Computed values

PBEsol gives ZrNbMoC₂ (#160) a formation energy of -0.56 eV/atom.
MACE-MPA-0 (machine-learned potential) predicts that Ti$_2$CN (R$\bar{3}$m) has a formation energy of -1.37 eV/atom.
PET-OMat-S (machine-learned potential) predicts that Al$_2$InSb$_2$As (I$\bar{4}$m2) has a formation energy of -0.20 eV/atom.
PBEsol gives Sn$_3$Cu (P4/mmm) a formation energy of 0.06 eV/atom.
r2SCAN gives NbHfC$_2$ (R$\bar{3}$m) a formation energy of -0.94 eV/atom.
MACE-MPA-0 (machine-learned potential) gives RuNbSi (F$\bar{4}$3m) a formation energy of -0.42 eV/atom.
PW91 gives ordered In$_{0.5}$Ga$_{0.5}$P$_{0.5}$As$_{0.5}$ (P3m1) a formation energy of -0.30 eV/atom.
PET-OMat-S (machine-learned potential) predicts that NiCu3 (P-6m2) has a formation energy of 0.01 eV/atom.
PBEsol gives Al$_2$InNAs$_2$ (I$\bar{4}$m2) a formation energy of -0.35 eV/atom.
r2SCAN gives AlB2-type HfB$_2$ a formation energy of -1.08 eV/atom. When HfB2 (P6/mmm) is measured, the formation enthalpy is -336.1 kJ/mol.
r2SCAN gives WTa$_2$N$_3$ (P$\bar{6}$m2) a formation energy of -0.92 eV/atom.
LDA gives ordered Cd$_{0.5}$Zn$_{0.5}$Te (P$\bar{4}$m2) a formation energy of -0.36 eV/atom.
LDA predicts that Ti$_2$ZrC$_3$ (I4/mmm) has a formation energy of -0.84 eV/atom.
r2SCAN gives rock-salt TaC (Fm-3m) a formation energy of -0.74 eV/atom. Experiment gives TaC (Fm-3m) a formation enthalpy of -34.6 kcal/mol (298 K).
PBEsol gives 6H-SiC (P6$_3$mc) (initialized in the P63mc phase) a formation energy of -0.27 eV/atom. In the lab, it shows a formation enthalpy of -65.2 kJ/mol (6H, 298 K).
PBEsol predicts that Ta3NbC4 (I4/mmm) has a formation energy of -0.67 eV/atom.